r2SCAN+D3(BJ)-ATM gives Ga8As5Sb3 (R3m) (remark: doubtful: it includes the strain energy of another functional's geometry) a formation energy of -0.32 eV per atom.

r2SCAN+rVV10 gives Sr3Ca3PbS8 (R-3m, #166) a volume of 26.3 Å³ per atom.

r2SCANh predicts that B2Al4P5As (P3m1, #156) (under biaxial strain of +1.5% in the (0001) plane) has a volume of 18.3 Å³ per atom.

PBEsol+D3(BJ) gives Rb2Li2ZnCdSe4 (C222, #21) a formation energy of -1.13 eV per atom.

DFT (PBEsol) predicts that MgZnTe2 (P-4m2, #115) (+1.5% biaxial strain parallel to (100), zero out-of-plane strain) has a lowest optical phonon at the zone centre (negative if imaginary) of 53.03 cm⁻¹.

MACE-MPA-0 (machine-learned potential) gives SrSiN2 (Cmce, #64) a volume of 14.1 Å³ per atom. Measurements on SrSiN2 (P21/c) find a volume of 13.81 Å³/atom (diffraction).

mBJ predicts that Cd2SnS3 (P-3m1, #164) has a calculated smallest direct gap of 1.645 eV.

optPBE-vdW gives TeSe2 (C2/m, #12) (uniaxial ε_[001] = +2%, ε_⊥ = 0) a calculated smallest direct gap of 0.430 eV.